With optB88-vdW, we obtain for ordered ZrTa0.5Nb0.5Si2 (P2/m) (under biaxial strain of -1% in the (100) plane) a density of states within about 0.2 eV of the Fermi level of 0.582 states/eV per atom.

With DFT (PBE), we obtain for TaNbAl6 (Cmmm) a density of states within about 0.2 eV of the Fermi level of 0.136 states/eV per atom.

Calculations on SrZn2N2 (P2/m) (uniaxial strain ε = -0.8% along [100]) with optB88-vdW yield a density of states within about 0.2 eV of the Fermi level of 0.213 states/eV per atom, an energy relative to the unstrained cell of 0.290 meV/atom and a uniaxial stress, positive in tension of -0.749 GPa.

With optB86b-vdW, we obtain for Co4VZrSi4 (C2/m) a density of states within about 0.2 eV of the Fermi level of 0.588 states/eV per atom, a spin polarisation near the Fermi level of 5.84 % and a largest spin moment on one atom of 0.413 μB.

Calculations on SrScB4C4 (P4/m) (-1% uniaxial strain along [110]) with DFT (r2SCAN) yield a density of states within about 0.2 eV of the Fermi level of 0.098 states/eV per atom.

Calculations on CuOsCa2O6 (Fm-3m) with DFT (r2SCAN) yield a density of states within about 0.2 eV of the Fermi level of 0.439 states/eV per atom, a spin polarisation near the Fermi level of 28.70 % and a largest spin moment on one atom of 0.957 μB.

Calculations on Si5C3Ge2 (Cm) (+3.6% strain along the [001] axis, no transverse cell relaxation) with PBE+D3 yield a density of states within about 0.2 eV of the Fermi level of 0.219 states/eV per atom.

With DFT (r2SCAN), we obtain for an isolated sheet of VSe2 a density of states within about 0.2 eV of the Fermi level of 0.443 states/eV per atom, a spin polarisation near the Fermi level of 77.96 % and a largest spin moment on one atom of 1.280 μB.

Calculations on Yb2RbTlS2Se2 (R3m) (under biaxial strain of -3.6% in the (0001) plane) with DFT (r2SCAN) (remark: doubtful) yield a density of states within about 0.2 eV of the Fermi level of 1.390 states/eV per atom.

Calculations on TaWS4 (P2/m) with rev-vdW-DF2 yield a density of states within about 0.2 eV of the Fermi level of 0.519 states/eV per atom.

With SCAN, we obtain for Rb3Sr (Pm-3m) a density of states within about 0.2 eV of the Fermi level of 1.056 states/eV per atom and a mean Fermi velocity of 5.058 10⁵ m/s.

With DFT (PBE), we obtain for an isolated sheet of ReMoO6 a density of states within about 0.2 eV of the Fermi level of 0.196 states/eV per atom.

Calculations on PbCuS2 (P4/mmm) (using the PbCuSe2 cell parameters) with PW91 yield a density of states within about 0.2 eV of the Fermi level of 0.723 states/eV per atom and a mean Fermi velocity of 4.147 10⁵ m/s.

Calculations on epsilon-TiH2 (I4/mmm) (under biaxial strain of +1% in the (110) plane) with DFT-LDA yield a density of states within about 0.2 eV of the Fermi level of 0.465 states/eV per atom, a mean Fermi velocity of 2.087 10⁵ m/s, an energy relative to the unstrained cell of 0.346 meV/atom and a mean in-plane stress, positive in tension of 0.292 GPa.

Calculations on Cs2TlMnCl6 (Fm-3m) with revPBE yield a density of states within about 0.2 eV of the Fermi level of 0.221 states/eV per atom, a spin polarisation near the Fermi level of 100 % and a largest spin moment on one atom of 3.681 μB.

With MS2, we obtain for Ta4NbVC4 (C2/m) a density of states within about 0.2 eV of the Fermi level of 0.345 states/eV per atom.

Calculations on ZrCl3 (P63/mcm) (under biaxial strain of +2% in the (11-20) plane) with DFT-LDA (remark: doubtful) yield a density of states within about 0.2 eV of the Fermi level of 0.440 states/eV per atom.

Calculations on beta-Co with DFT (PBEsol) yield a density of states within about 0.2 eV of the Fermi level of 1.144 states/eV per atom, a mean Fermi velocity of 3.727 10⁵ m/s, a spin polarisation near the Fermi level of -73.64 %, a shear modulus (Hill average) of 118.2 GPa, a Young's modulus (Hill average) of 305.9 GPa and a largest spin moment on one atom of 1.585 μB. As measured, Co (Fm-3m) has a Young's modulus of 199.7 GPa (β (fcc), 298 K). As measured, Co (P63/mmc) has a shear modulus of 75 GPa. As measured, Co (cubic close-packed (fcc), nanocrystalline, Fm-3m) has an ordered moment of 1.8 μB (film, 21.6 nm, for Co, 300 K, SQUID magnetometry).

With DFT (PBE), we obtain for TaTiO4 (Cmmm) (-1.5% biaxial strain in the (100) plane) a density of states within about 0.2 eV of the Fermi level of 0.507 states/eV per atom, a spin polarisation near the Fermi level of 50.45 %, a largest spin moment on one atom of 0.459 μB, an energy relative to the unstrained cell of 8.769 meV/atom and a mean in-plane stress, positive in tension of -8.058 GPa.

Calculations on 1T-RhTe2 (P-3m1) (+2.4% biaxial strain in the (0001) plane, other dimensions held) with PBE+rVV10L yield a density of states within about 0.2 eV of the Fermi level of 0.589 states/eV per atom, a mean Fermi velocity of 5.750 10⁵ m/s, an energy relative to the unstrained cell of 13.25 meV/atom and a mean in-plane stress, positive in tension of 3.386 GPa.

Calculations on BiSbSe4 (Cmmm) (using the BiVSe4 cell parameters) with DFT (PBEsol) yield a density of states within about 0.2 eV of the Fermi level of 0.525 states/eV per atom.

With optB88-vdW, we obtain for Hf2W2N5 (C2/m) a density of states within about 0.2 eV of the Fermi level of 0.203 states/eV per atom.

Calculations on W5Mo (Cmmm) with DFT (PBEsol) (remark: doubtful: the k-mesh, or the interpolation on it, may be too coarse) yield a density of states within about 0.2 eV of the Fermi level of 0.500 states/eV per atom.

With DFT (PBE), we obtain for TiMoCoAu (P4mm) (under biaxial strain of -1.6% in the (001) plane) a density of states within about 0.2 eV of the Fermi level of 0.968 states/eV per atom, a mean Fermi velocity of 2.735 10⁵ m/s, an energy relative to the unstrained cell of 6.091 meV/atom and a mean in-plane stress, positive in tension of -3.765 GPa.